Simulation summary

Formula	Space group	System	Theory	Remark	Result	observed
Cd2Hg4S3Se3	P3m1	-	EV93	doubtful: the gap is so narrow that the bands may be crossed or inverted	theoretical Eg^dir 0.068 eV	-
Ba5Se4Te	I4/m	-	AM05	-	theoretical Eg^dir 1.919 eV	-
Mg2BeCd3Te6	P3m1	-0.5% biaxial strain in the (0001) plane	r²SCAN	-	theoretical Eg^dir 1.622 eV	-
CsNaInBi	No. 160	-	HSE12	-	theoretical Eg^dir 1.081 eV; orientationally averaged effective hole mass (harmonic average) 0.358 m_e	-
FeSbSe	No. 14	under biaxial strain of -2.4% in the (001) plane	OFR2	-	theoretical Eg^dir 0.679 eV	-
CaS2C2O6F6	No. 148	-	HSE06+D3(BJ)	-	theoretical Eg^dir 8.790 eV	-
Sn2PtS4Se2	No. 12	-	GGA-PBEsol	-	theoretical Eg^dir 1.079 eV	-
C4H10N2S4	P21/c	-	HSE06+D3(BJ)	-	theoretical Eg^dir 1.635 eV; orientationally averaged effective hole mass (harmonic average) 1.296 m_e	-
GeH3Cl	Cmc21	at 2 GPa	HSE06+D3	-	theoretical Eg^dir 6.123 eV	-
Li2CdTe2	No. 11	-	PBE0	-	theoretical Eg^dir 1.928 eV	-
CaGaF5	No. 71	-	HSE	-	theoretical Eg^dir 8.414 eV	-
K3AlF6	No. 87	-	GGA-PBEsol	-	theoretical Eg^dir 6.682 eV	-
HfZrSe2Te2	No. 164	under biaxial strain of +1% in the (0001) plane	HSEsol	-	theoretical Eg^dir 0.949 eV	-
C4H6O2	P21/c	at 6 GPa	GW (G0W0 from PBE)	-	theoretical Eg^dir 7.984 eV	-
Na2AgTlF6	R3	-	r²SCAN	-	theoretical Eg^dir 1.197 eV	-
Mg5ZnS4TeSe	No. 6	-	DFT-LDA	-	theoretical Eg^dir 1.315 eV	-
Ca3MgZn2N2P2	No. 6	-	DD-r2SCANH	-	theoretical Eg^dir 1.980 eV; median optical transition energy 5.049 eV	-
MgPb3S3Se	No. 160	under biaxial strain of +4.5% in the (0001) plane	revPBE0	-	theoretical Eg^dir 1.697 eV; median optical transition energy 4.433 eV	-
C4H8N2O4	C2/m	+1.2% shear strain between [100] and [010]	DFT-LDA	-	theoretical Eg^dir 2.936 eV	-
ZnScAlSe2Te2	No. 5	-	PBE0-1/3	-	theoretical Eg^dir 3.221 eV	-
Cd2AlIn3S8	R-3m	-	DD-RSH-CAM	-	theoretical Eg^dir 2.899 eV	-
BaSrZn2Cl8	No. 82	-	HSE	-	theoretical Eg^dir 6.034 eV; median optical transition energy 10.89 eV	-
Zn3CdGa2N2O4	No. 1	[100] axis strained uniaxially by -0.75%	HSE	-	theoretical Eg^dir 2.209 eV	-
TeSe3O	No. 1	under biaxial strain of -1.5% in the (001) plane	GGA-PBEsol	-	theoretical Eg^dir 1.197 eV	-
SnHg3S4	No. 215	under biaxial strain of +1% in the (001) plane	CAM-B3LYP+SOC	-	theoretical Eg^dir 4.101 eV	-
Cu2HgSiS4	No. 121	-	DD-r2SCANH	-	theoretical Eg^dir 1.358 eV; median optical transition energy 5.587 eV	-
ordered W0.75Mo0.25O3	No. 107	-	evGW0@r2SCAN	-	theoretical Eg^dir 1.209 eV; median optical transition energy 5.513 eV	-
HfV2WO10	No. 75	under 10 GPa	PBE0	-	theoretical Eg^dir 3.284 eV; median optical transition energy 8.288 eV	-
CdGa2SiAs4	No. 121	-	TPSSh	-	theoretical Eg^dir 1.050 eV	-
Rb2KI3Br6	No. 12	-	HSE	-	theoretical Eg^dir 2.944 eV	-
chalcopyrite CdGeAs2	-	under 0.5 GPa	evGW@r2SCAN	-	theoretical Eg^dir 0.534 eV	CdGeAs2 (I-42d) at ambient pressure: band gap = 0.53 eV
C4H7BrINTe2	No. 9	-	r²SCAN	-	theoretical Eg^dir 1.986 eV	-